First-principles data

crystal; space group; experiment; functional; remark; theoretical E_gap [eV]
potassium magnesium beryllium phosphide K2MgBeP2; Ibam; -; HSE06 with spin-orbit coupling; -; 2.41
Sc5Zr7Ni8Cu4Sn12; Pm; -; r2SCAN; -; 0.00
Ag2BiCu4O8; I4/mmm; -; r2SCAN; -; 0.00
ordered Ge0.25Si0.75C; Pmn2_1; -; DD-RSH-CAM with spin-orbit coupling; -; 3.44
ThSiC2; P21/c; -; HSE06; -; 1.52
gallium selenide Ga2Se5; C2/m; -; vdW-DF-cx; -; 0.97
CoV(BO3)2; R-3; -; HSE06; -; 2.34
Cs2Rb3Sr2Ta2O8F3; C2; -; r2SCAN; -; 4.27
LiCuMgSnS4; I-4; -; HSE06; -; 2.48
Ba2TiPoO6; Fm-3m; -; DD-r2SCANH with spin-orbit coupling; -; 2.90
HgCd(SH)SCl; P2_1/m; -; HSE06+D3; -; 2.23
Nb2O5; I4/m; Nb2O5 (phase not stated): band gap = 3.48 eV; HSE06; -; 3.70
scandium indium iodide ScInI6; Pnnm; -; HSE06; -; 2.32
spinel zinc gallate; -; -; DD-r2SCANH with spin-orbit coupling; -; 5.71
iridium platinum copper silicide IrPt14CuSi8; P-42m; -; OFR2; -; 0.00
magnesium zirconium titanium oxide Mg15ZrTi16O48; R3; -; r2SCAN; -; 0.00
MgWO4 (magnesium tungsten oxide); Cmcm; MgWO4 (wolframite, P2/c): band gap = 4.06 eV (direct, optical absorption); r2SCAN+U; -; 5.27
Be2Si2SbAs3; C2; -; DD-r2SCANH with spin-orbit coupling; -; 1.39
CuAlTeS; Cc; -; r2SCAN; -; 1.82
SiNCl; Pca2_1; -; HSE06; -; 6.97
stannite CuZn2InS4; -; -; HSE06; -; 2.06
Dy3CdO2(BH4)2Br4F; Pm; -; HSE06; 4f levels left out; 4.64
Tl2O (thallous oxide); P-3m1; -; HSE06; -; 0.95
BaCu2GeS4; P3_121; band gap = 2.49 eV (UV-vis diffuse reflectance); HSE06; -; 2.39
NbPtSn intermetallic; F-43m; -; r2SCAN; -; 0.00
SrMnGe; P4/nmm; -; HSE06; -; 0.29
monoclinic yttrium oxytungstate; -; -; HSE06; -; 4.86
NaY11Zr3TcO24; P1; -; HSE06; -; 2.36
AlBO3 (aluminum orthoborate); C2/c; -; DD-RSH-CAM; -; 10.61
MgBe3Po2Te2; Pmm2; -; an optimally tuned hybrid with spin-orbit coupling; -; 2.14
GaTeI; Pnma; -; r2SCAN+D4; -; 1.83
Sn12Ge4O31S; Fmm2; -; HSE06; -; 2.14